- kagome iron germanide: PBE+D3 volume 14.0 Å³/atom [lab value: FeGe (P213): volume 12.89 Å³/atom (diffraction)]
- cubic tantalum carbide: revPBE+D3 elastic constant C33 805 GPa, elastic constant C44 186 GPa, elastic constant C66 186 GPa [lab value: C44 153 GPa (B1, single crystal, ultrasonics)]
- Sr5Nb4O15 in P-3c1, No. 165: B3LYP calculated band gap 4.72 eV [lab value: band gap 4.04 eV (powder, diffuse reflectance onset)]
- cerium(III) oxide (Ce2O3) in P-3m1, No. 164: PBEsol magnetic moment 0.40 μB/atom
- K2CrO4 in Pnma: PBE0 static dielectric constant 8.8 [lab value: static permittivity 7.3 (293 K)]
- tetragonal CsAuCl3 perovskite in I4/mmm, on the r2SCAN+rVV10 structure: DD-r²SCANH with spin-orbit coupling calculated band gap 0.93 eV
- α-dysprosium(III) sulfide: RPBE lattice constant a 7.418 Å, lattice constant b 3.919 Å, lattice constant c 15.349 Å [lab value: a = 7.282, b = 3.878, c = 15.14 Å (295 K, powder X-ray diffraction, on the paper's own axes)]
- chalcopyrite cadmium silicon arsenide: r2SCAN volume 23.9 Å³/atom